Q: What does r²SCAN give for rubidium copper manganese sulfide (RbCuMnS2) (Cmme)?
A: The largest atomic magnetic moment is 3.90 Bohr magnetons, the μ_0M_s is 0.00 T and the energetic preference for ferromagnetism over the lowest-lying alternative ordering is -303 meV per magnetic atom.

Task: estimate the r²SCAN result for intermetallic Li2BaMg10 (100) (Fmmm).
Answer: γ_surf 0.64 J/m²

Q: What does PBEsol give for lithium copper germanide (LiCuGe) (P-6m2)?
A: The ρel-ph (T = 300 K, lowest-resistivity direction) is 11.20 micro-ohm cm, the ρ_max/ρ_min over crystal directions is 1.06, the Ziman resistivity ρe-ph at T = 77 K is 2.13 micro-ohm cm, the phonon-limited TCR at room temperature is 0.356 % per K, the Drude relaxation time at room temperature is 9.1 fs and the plasma frequency (PBEsol) is 6.87 eV.

Q: What does r2SCAN+rVV10 give for AgBaTeF (111) (P4/nmm)?
A: The γ_surf is 0.68 J/m².

Experiment gives CoS2 (Pa-3) a band gap of 0 eV (a metal, no gap).
Task: estimate the r²SCAN result for cattierite (cobalt disulfide).
Answer: calculated band gap 0.00 eV

Task: estimate the r2SCAN+rVV10 result for intermetallic Hf2Ni3 (I4/mmm).
Answer: rigidity modulus 61 GPa and modulus of elasticity 163 GPa

Task: estimate the r2SCAN with the coupling to phonons result for scandium oxide (Sc5O6) (C2/m) (spin-orbit: if heavy).
Answer: Sommerfeld coefficient γ (r2SCAN, SOC-corrected where applicable) 9.74 mJ/(mol K²)

Task: estimate the HSE06 result for aluminum tin oxide (Al2Sn2O7) (C2/c).
Answer: εs 7.8

Q: What does r²SCAN give for BiLaSrBaO6 (P-1)?
A: The density ρ is 6.73 g/cm³, the energy above the convex hull of competing phases is 11 meV/atom and the cohesive energy per atom is 5.30 eV/atom.

Task: estimate the strained cells' stresses (r2SCAN) result for Cu2GaAlSe2S2 (C2).
Answer: P-wave modulus (AMSET input) 125 GPa

Task: estimate the a photodiode's simulation (drift-diffusion, with HSE06's gap and AMSET on r2SCAN's bands) result for rubidium lead oxide (Rb2PbO3) (Cmc21).
Answer: photodiode cut-off frequency 1.04 GHz, bandwidth-efficiency product (BEP) 1.04 GHz, photodiode saturation current density 54.8 A/cm² and QE (λ = 193 nm) 100 %

Q: What does linear response in r2SCAN give for Nb2S (P4/nmm) (spin-orbit: if heavy)?
A: The electron-phonon coupling constant λ is 0.91.